First-principles data

* 3R-MoSSe [No. 160]: PET-OMat-S+D3(BJ) (machine-learned potential) volume per atom 18.5 Å3/atom
* IrCoSi₂ [No. 26], (010) surface, 18.6 Å slab: GGA-PBE average nearest-neighbor distance ⟨dNN⟩ 2.299 Å, geometric slab thickness excluding atomic radii 17.54 Å, closest atom–atom distance 2.261 Å
* argutite (GeO₂): r²SCAN volume per atom 9.3 Å3/atom; vs measured: volume 9.23 Å³/atom (diffraction)
* TiNbO4 [Cmmm], (100) surface, 6.6 Å film: GGA-PBEsol vacuum work function 4.72 eV
* Fe₂RhCo [No. 225], (110) surface, 6.1 Å slab: GGA-PBEsol surface energy σ 2.36 J/m²
* HfZrTi6O16 [P1]: GGA-PBE (remark: doubtful: the cells may differ in a second way, such as a distortion that only some of them made, so their differences needn't come from the stated change) volume per atom 12.4 Å3/atom
* WMoSi4 [C2/m], (100) surface, 11.7 Å film: RPBE DOS near EF (about ±0.2 eV) 0.384 states/eV per atom
* ordered Mg₀.₂₅Zn₀.₇₅O [No. 38], (010) surface, 3.8 Å slab: LDA (remark: doubtful: the cell's symmetry or starting geometry may have kept it from a lower structure) average nearest-neighbor distance ⟨dNN⟩ 1.885 Å, geometric slab thickness excluding atomic radii 2.693 Å, closest atom–atom distance 1.841 Å
* NaReO4 [I41/a], (001) surface, 5.8 Å film: r²SCAN surface energy σ 0.23 J/m²
* ε-InSe, sheet, 1-layer slab: r²SCAN+rVV10 calculated energy band gap 2.04 eV; vs measured: InSe (P-6m2): optical gap 1.9 eV (film, 2 layers, 300 K, photoluminescence)
* B₂AlAsSb₂ [No. 156], (11-20) surface, 3.8 Å slab: GGA-PBEsol conduction band minimum below the vacuum level 4.11 eV
* ordered V₆Cd₀.₅Hg₀.₅Ge [No. 202]: r²SCAN (remark: doubtful: it includes the strain energy of another functional's geometry) heat of formation -0.02 eV/atom
* orthorhombic NiGe [No. 62], (001) surface, 11.5 Å slab: revPBE DOS near EF (about ±0.2 eV) 0.458 states/eV per atom
* rock-salt SnSe [No. 225], (001) surface, 12.0 Å slab: LDA (remark: doubtful: it includes the strain energy of another functional's geometry) surface energy σ 0.29 J/m²
* A15 Mo₃Si [No. 223], W replacing Mo, 16.7% W doping: GGA-PBEsol DOS near EF (about ±0.4 eV) 0.444 states/eV per atom
* rock-salt MgSe, P replacing Se, 1 in every 27 substituted: GGA-PBE total magnetic moment per cell 0.995 μB, largest single-site spin moment (m_max) 0.251 μB
* HgGeBr₆, sheet: r²SCAN conduction band minimum below the vacuum level 5.32 eV
* GeSi4C [Cm], (010) surface, 7.2 Å film: rSCAN (remark: doubtful: it includes the strain energy of another functional's geometry) surface energy σ 1.36 J/m²
* ScGeBiTe4, neutral Ge-on-Te antisite (next to 3 Bi and 3 Ge) in a sheet, 28-atom cell, from the pure elements: LAK (remark: doubtful: it includes the strain energy of another functional's geometry) formation enthalpy 1.84 eV
* ordered Sn₀.₃Si₀.₇ [No. 160], Bi replacing Sn (site 2 of 3), 1 in every 12 substituted: LDA calculated energy gap between occupied and unoccupied states 0.000 eV
* ordered In₀.₂Ga₀.₄Al₀.₄As [No. 160]: PET-MAD-S 1.6 (machine-learned potential) Hill shear modulus 36.66 GPa, Hill Young's modulus EH 92.18 GPa, C11 117.6 GPa, C12 38.59 GPa, C13 31.37 GPa, C33 131.7 GPa
* Au₈PbGe₃ [No. 115]: r²SCAN DOS near EF (about ±0.4 eV) 0.369 states/eV per atom
* rutile-type IrO₂, (100) surface, 9.0 Å slab: GGA-PBEsol surface energy σ 2.29 J/m²
* TaMoN2 [P-3m1], Sn substituting for Mo (site 1 of 2), 1 in 8: GGA-PBEsol DOS near EF (about ±0.4 eV) 0.411 states/eV per atom